Simulation summary

rocksalt NbC [Fm-3m]
functional: r2SCAN
ρ_calc: 7.74 g cm⁻³
E_hull (compound itself excluded from the hull): 5 meV atom⁻¹
cohesive energy per atom: 7.66 eV per atom
DOS at the Fermi level: 0.35 per eV per atom
observed: density = 7.8 g/cm³ (298 K), cohesive energy = 8.31 eV per atom (NaCl type)

ScTiRu2 [Fm-3m], (311) surface
functional: PBEsol
γ_surf: 2.64 J/m²

CaAlO(BO3) [Ccc2]
functional: r2SCAN
ρ_calc: 2.61 g cm⁻³
E_hull (compound itself excluded from the hull): 10 meV atom⁻¹
cohesive energy per atom: 6.46 eV per atom

PbBiMnO4 [Pc]
functional: r2SCAN+U
heat of formation: -1.58 eV per atom

In2Sb4Te [R-3m]
functional: r2SCAN
net magnetic moment μ: 0.00 μB per atom

Ti3Po2O10 [Pbcn]
functional: r2SCAN
net magnetic moment μ: 0.00 μB per atom

Cu3TiTa3O11 [Cc], temperature: 300
functional: HSE06
isotropic average of κ_l at room temperature in the absence of isotopic disorder (HSE06 Boltzmann transport calculation): 2.07 W/(m K)
relative contribution of four-phonon processes to the scattering of heat-carrying modes at room temperature, from the Boltzmann transport equation with HSE06: 17.4 %
MFP below which phonons contribute 50% of κ_lat at room temperature (HSE06, BTE): 7.7 nm

BaMn2VO4(AsO4) [I-42d]
functional: r2SCAN+U
heat of formation: -2.35 eV per atom

HfB12 [Fm-3m]
functional: Eliashberg theory (on r2SCAN's linear response, with PBEsol's spin-orbit correction)
linear specific heat coefficient γ_el (r2SCAN, incl. any SOC correction): 5.65 mJ/(mol K²)
r2SCAN superconducting critical temperature from the anisotropic Eliashberg equations with any spin–orbit coupling (SOC) correction applied: 6.4 K
λ_ep: 1.00
isotropic Eliashberg T_c (r2SCAN, SOC-corrected where applicable): 6.4 K
relative width of the superconducting gap distribution on the Fermi surface in r2SCAN, with any spin-orbit coupling correction: 15 %
clean-limit λ_L (r2SCAN, SOC-corrected where applicable): 41 nm

Y4Ni3HfO14 [R-3m], temperature: 300
functional: Boltzmann equation in r2SCAN+U
κ_l,avg at room temperature from r²SCAN+U: 4.26 W/(m K)
lowest directional κ_L at room temperature (r2SCAN+U, phonon BTE): 4.06 W/(m K)
κ_lat anisotropy ratio (max/min) at room temperature from BTE calculations using r2SCAN with a Hubbard U correction: 1.07
mean relative phonon linewidth at room temperature (r2SCAN+U): 2.9 %
proportion of κ_lat due to intermode phonon tunnelling at room temperature (Boltzmann transport, r²SCAN+U): 12.32 %

ScCuAl4 [I4/mmm]
functional: r2SCAN
net magnetic moment μ: 0.00 μB per atom

La2BiO2 [Cmce]
functional: r2SCAN+rVV10, from the elastic constants
v_L (polycrystal): 3.75 km/s
polycrystalline transverse sound velocity: 2.14 km/s
elastic Debye temperature: 244 K

LiAlO2 [I-42d], temperature: 300
functional: r2SCAN
r2SCAN BTE lattice thermal conductivity along c at room temperature: 37.68 W/(m K)
observed: LiAlO2 (P41212): thermal conductivity = 13.5 W/(m K) (300 K, experimental value quoted from Ortiz et al.)

CaTm5MgS8 [P42/mmc]
functional: r2SCAN
remark: 4f moments left out
net magnetic moment μ: 0.00 μB per atom

CoBe8Ga [R3m]
functional: r2SCAN
ρ_calc: 3.89 g cm⁻³
E_hull (compound itself excluded from the hull): 34 meV atom⁻¹
cohesive energy per atom: 3.88 eV per atom
DOS at the Fermi level: 0.13 per eV per atom

Ca2Al3O6 [I-43m]
functional: HSEsol
net magnetic moment μ: 0.00 μB per atom

PbCu2O2 [C2/c], (021) surface plane
functional: r2SCAN+U
γ_surf: 0.61 J/m²

Ho13Cr5Sb6O42 [P1]
functional: r2SCAN+U
volume per atom: 12.1 Å3/atom

ZrTa2O7 [I-4m2]
functional: HSE06
calculated band-gap energy: 4.08 eV

KIn4(PF6)4Br [I4]
functional: a fit to the RPA's screening (on r2SCAN's bands)
range-separation parameter μ: 1.28 Å⁻¹

Tl2Mo4O13 [P63]
functional: r2SCAN+U
net magnetic moment μ: 0.00 μB per atom

beta-Lu2Si2O7, temperature: 300
functional: r2SCAN
max. principal κ_L (300 K, BTE, r2SCAN): 11.10 W/(m K)
average LTC at room temperature excluding isotope scattering, from r2SCAN Boltzmann transport calculations: 9.03 W/(m K)
four-phonon (4ph) share of scattering among the phonons responsible for heat transport at room temperature from the Peierls–Boltzmann equation in r2SCAN: 12.8 %
mean free path above which phonons carry half of the heat at room temperature (Boltzmann transport, r²SCAN): 64.2 nm
lattice contribution to the thermal conductivity along a at room temperature (Boltzmann transport, r2SCAN functional): 10.73 W/(m K)
BTE-calculated b-direction phonon thermal conductivity κ_ph at room temperature in r2SCAN: 6.87 W/(m K)
observed: thermal conductivity = 4.4 W/(m K) (295 K)

FeCoNi2 [I4/mmm]
functional: r2SCAN
maximum magnetic moment on an individual atom: 3.01 Bohr magnetons
magnetic polarization J: 1.61 T
abs(P(E_F)): 53 %
energy advantage of parallel spin alignment over the best alternative arrangement: 123 meV per magnetic atom

ordered In0.25Al0.75N [P63mc]
functional: HSE06
calculated minimum direct band gap: 3.99 eV
calculated E_gap with SO coupling: 3.98 eV
ρ_calc: 4.55 g cm⁻³
E_hull (compound itself excluded from the hull): 58 meV atom⁻¹